DFT results

1. Sc3RhNi2Ge3 (space group #38): SevenNet-l3i5 (machine-learned potential) bulk modulus 127 GPa
2. UWN4 (space group P4/mmm), +0.5% biaxial strain in the (001) plane: HSE12 volume 10.7 Å³ per atom
3. La2Pd2Au3 (space group #12): rMS-RPBEl (remark: doubtful: it includes the strain energy of another functional's geometry) energy of formation -0.80 eV per atom
4. Ni6AgAu (space group #123), spins ferromagnetic: DFT (PBEsol) net moment 0.40 μB per atom
5. scheelite-type BaMoO4, +3% uniaxial strain along [100]: hybrid DFT (HSE06) calculated band gap 5.65 eV [experimental value: unstrained BaMoO4 (scheelite, I41/a): optical gap 4.47 eV (powder, ball-milled 30 min at 850 rpm, crystallite size 27 nm, UV-Vis absorption)]
6. KMgBiBr6 (space group P312), at 3 GPa: hybrid DFT (HSE06) mean electron mass 0.70 electron masses
7. Ga2AlN3 (space group #156), +2% biaxial strain in the (0001) plane: DFT (PBEsol) energy relative to the unstrained cell 10.97 meV/atom, mean in-plane stress, positive in tension 8.148 GPa
8. RuCo2CuAl4 (space group #139), +1.5% biaxial strain in the (001) plane, other dimensions held: DFT (r2SCAN) density of states within about 0.2 eV of the Fermi level 0.363 states/eV per atom, mean in-plane stress, positive in tension 5.872 GPa
9. BaAg2 (space group #191): DFT (r2SCAN) elastic constant C13 24.26 GPa, elastic constant C33 40.07 GPa, elastic constant C44 17.67 GPa, Poisson's ratio (Hill average) 0.312, longitudinal speed of sound in a polycrystal 2.973 km/s, transverse speed of sound in a polycrystal 1.553 km/s
10. NiAs-type NbS, -1.5% uniaxial strain along [1-100]: WC density of states within about 0.2 eV of the Fermi level 0.665 states/eV per atom, mean Fermi velocity 5.168 10⁵ m/s
11. nevskite (BiSe) (space group #164), +1.5% shear strain between [11-20] and [0001]: DFT-LDA energy relative to the unstrained cell 0.685 meV/atom, shear stress 0.520 GPa
12. MnRhCoGe (space group F-43m), +1% uniaxial strain along [111]: DFT (PBEsol) lattice constant a 5.857 Å, density 9.569 g/cm³, mean distance to the nearest neighbour 2.527 Å, shortest distance from Ge to its first shell of neighbours 2.525 Å, longest distance from Ge to its first shell of neighbours 2.569 Å, mean transverse strain -0.282 % [experimental value: MnRhCoGe (LiMgPdSn-type (Y-type) cubic Heusler, F-43m): a = 5.89 Å (300 K, powder XRD)]